CdPb$_4$STe$_4$ [#160] by PET-OMat-S (machine-learned potential) → volume 32.3 Å3/atom
TaFe2In [Fm-3m] by r2SCAN+rVV10 → volume 13.9 Å3/atom
Al$_2$GaScN$_4$ [#99], at 4 GPa by MS0 → volume 9.3 Å3/atom
Al$_5$N$_2$PSbAs [#8] by DFT (r2SCAN) (remark: doubtful: it relaxed to a cell whose proportions differ from the given one's by over 8%) → softest optical mode frequency at q = 0 (negative if unstable) 74.85 cm-1
GaCl [#63], +0.8% uniaxial strain along [001] by PET-OMat-S+D3(BJ) (machine-learned potential) (remark: doubtful: it relaxed to a cell whose proportions differ from the given one's by over 8%) → softest optical mode frequency at q = 0 (negative if unstable) 63.31 cm-1
Ni$_8$V$_3$Nb [#71], +0.5% biaxial strain in the (001) plane by DFT (r2SCAN) → unit cell dimension a 4.305 Å, b lattice parameter 7.699 Å, lattice parameter c 8.549 Å, volumetric mass density 8.383 g/cm³, average nearest-neighbor distance 2.444 Å, shortest Nb–neighbor distance in the first coordination shell 2.501 Å
SnMg$_3$SrN$_4$ [#8] by SevenNet-0 (machine-learned potential) → volume 14.6 Å3/atom
SnPb$_2$S$_2$Te [#164], +2.4% uniaxial strain along [0001] by DFT (r2SCAN) → calculated electronic band gap 0.30 eV
TlAg$_2$ [#8] by PET-OMat-S (machine-learned potential) (remark: without LO-TO splitting) → highest optical phonon frequency at Γ 144 cm-1
Au$_3$CuI$_4$ [#215] by N12 → volume 31.8 Å3/atom
RhPt$_3$ [#221] by WC → average DOS within approximately ±0.2 eV of the Fermi level 1.836 states/eV per atom, mean Fermi velocity ⟨v$_F$⟩ 3.126 10⁵ m/s
zinc-blende InP [F-43m], -0.75% biaxial strain in the (110) plane by DFT-PBEsol → softest optical mode frequency at q = 0 (negative if unstable) 298.3 cm-1, mean phonon thermal conductivity κ$_{ph}$ at a temperature of 300 K 62.85 W m⁻¹ K⁻¹, direction-averaged lattice contribution to the thermal conductivity at 300 K with every element isotopically pure 63.52 W m⁻¹ K⁻¹; vs experiment: unstrained InP (F-43m): thermal conductivity = 68 W/(m K) (300 K, handbook value)
CaLiBO$_3$ [#2] by DFT-PBEsol → m$_e$* 0.56 m_0
CsLi2Sb [R-3m] by PBEsol+D3(BJ) → m$_e$* 0.22 m_0
WCaRaBaO$_6$ [#216] by PBEsol+D3(BJ) → B$_0$ 131 GPa
CaSr$_3$S$_4$ [#123] by MVS (remark: doubtful) → m$_e$* 0.42 m_0